Calculated properties

CoPt2 in P-3m1 was studied in DFT (r2SCAN), where its mass density equals 17.63 g/cm³, its energy relative to competing phases equals 84 meV/atom, its cohesive energy (E_coh) equals 5.43 eV/atom and its electronic density of states at the Fermi level N(E_F) equals 0.92 per eV per atom.
triclinic RhMg2Cs2Sb3O12 in P-1 was studied in DFT (r2SCAN), where its atomic volume equals 15.9 Å3/atom.
Within DFT (r2SCAN), hexagonal Nb3YO6 in P6_3/mcm is found to have a G of 111 GPa and a Young's modulus E of 274 GPa.
triclinic W7Sr16PoO40 in P1 was studied in r2SCANh, where its theoretical band gap E_g equals 3.64 eV.
tetragonal Ni2Ba3Ge2S3 in I4/mmm was studied in r2SCAN+rVV10, where its atomic volume equals 24.2 Å3/atom.
monoclinic Ga5O6N in C2/m (gap: G0W0, wavelength: 589, thickness: 500) was studied in r2SCAN+rVV10 with independent particles and G0W0's gap, where its spread of the absorption onset energy E_onset between polarisations equals 0.41 eV, its optical absorption coefficient α at 589 nm equals 0.00 per μm, its theoretical maximum solar cell efficiency for a film 500 nm thick equals 0.0 %, its high-frequency dielectric constant ε_∞ in the independent-particle approximation equals 3.55 and its V-number equals 45.1.
Within DFT (r2SCAN), the (0001) surface of HfTi2AlC2 in P63/mmc is found to have a surface formation energy of 2.08 J/m^2.
Measurements on Al2O3 (R-3c) find a shear modulus of 162 GPa (corundum) and a Young's modulus of 380 GPa (FP fiber). Within r2SCAN+U, alpha-Al2O3 in R-3c is found to have a G of 165 GPa and a Young's modulus E of 407 GPa.
Within DFT (r2SCAN), the (110) orthorhombic Sc3SrO5 surface in Cmcm is found to have a surface formation energy of 1.12 J/m^2.
hexagonal ordered Sc0.5Al0.5N in P6_3mc was studied in hybrid DFT (HSE06), where its theoretical direct gap E_g^dir equals 4.60 eV.
the (101) orthorhombic CoFeSc surface in Imma was studied in DFT (r2SCAN), where its WF equals 3.06 eV.
orthorhombic Al2Re3Si4 in Fmmm was studied in DFT (r2SCAN), where its atomic volume equals 13.3 Å3/atom.
Within hybrid DFT (HSE06), rhombohedral Ba3LiSbO6 in R-3c is found to have a theoretical direct gap E_g^dir of 5.11 eV and a theoretical band gap with SOC of 4.88 eV.
triclinic Hf8O15F2 in P-1 was studied in hybrid DFT (HSE06), where its theoretical direct gap E_g^dir equals 5.79 eV.
Tm2Ge2O7 in Fd-3m was studied in hybrid DFT (HSE06) (remark: 4f levels left out), where its theoretical band gap E_g equals 5.44 eV.
tetragonal HfSc4N5 in I4/mmm was studied in DFT (r2SCAN), where its G equals 178 GPa and its Young's modulus E equals 423 GPa.
the (100) monoclinic TiZr2Pb3O12 surface in Pc was studied in r2SCAN+rVV10, where its electron affinity E_ea calculated with a semilocal XC functional equals 7.13 eV and its ionization potential (semilocal DFT) equals 8.02 eV.
tetragonal Ni4KP3 in P4/mmm was studied in DFT (r2SCAN), where its theoretical band gap E_g equals 0.00 eV.
Within DFT (r2SCAN), the (211) surface of Gd4PdGa12 in Im-3m is found to have a surface formation energy of 1.20 J/m^2.
orthorhombic Ta2ScC3 in Immm was studied in DFT (r2SCAN), where its mass density equals 10.77 g/cm³, its energy relative to competing phases equals -10 meV/atom, its cohesive energy (E_coh) equals 7.96 eV/atom and its electronic density of states at the Fermi level N(E_F) equals 0.23 per eV per atom.
Within r2SCAN+U, tetragonal FeGaAs2O8 in I-4 is found to have a mass density of 3.30 g/cm³ and an energy relative to competing phases of 32 meV/atom.
Within DFT (r2SCAN), the (210) surface of Hf2N in Pnnm is found to have a surface formation energy of 2.05 J/m^2.
Within DFT (r2SCAN), the (013) orthorhombic Au4Cu6Pd2Y surface in Immm is found to have a surface formation energy of 1.34 J/m^2.
As measured, In0.8Ga0.2As (alloy, F-43m) has a band gap of 0.51 eV (film, 300 K, direct, epitaxial single crystal on (100) GaAs, n = 1e17 to 1e18 cm-3, electroreflectance). Within hybrid DFT (HSE06), tetragonal ordered In0.8Ga0.2As in I-4m2 is found to have a theoretical band gap E_g of 0.50 eV.
Cd2In2Se5 in P21 was studied in r2SCAN+rVV10, where its G equals 15 GPa and its Young's modulus E equals 40 GPa.
hexagonal VS2 in P-62c (pH: 7) was studied in a Pourbaix diagram (r2SCAN+rVV10, with tabulated energies of ions and oxides), where its ΔG_pbx (pH 7, 1.23 V) equals 6.07 eV/atom, its fraction of atoms, not counting oxygen and hydrogen, that pass into solution or the gas phase at pH 7 and a potential of 1.23 V equals 100 % and its Pilling–Bedworth ratio for the O-containing solids formed at pH 7 and 1.23 V equals 0.0.
hexagonal Ta3TiS6 in P6_322 was studied in r2SCAN+rVV10, where its G equals 78 GPa and its Young's modulus E equals 187 GPa.
Within DFT (r2SCAN), trigonal Sn5Ni2 in P-3m1 is found to have a total magnetic moment per atom of 0.00 μB per atom.
Within r2SCAN+rVV10, monoclinic MgCuAgSiTe3Se in Pc is found to have an energy relative to competing phases of 61 meV/atom.
Within DFT (r2SCAN), trigonal Zr6In4C3H2 in P3m1 (remark: the magnetic order is undecided) is found to have a total magnetic moment per atom of 0.03 μB per atom.
Within DFT (r2SCAN), the (0001) rhombohedral ZnNi2Si3 surface in R3m (without spin polarization) is found to have a surface formation energy of 1.46 J/m^2.
Sr3Bi2Se6 in R-3m was studied in r2SCAN+rVV10, where its atomic volume equals 29.8 Å3/atom.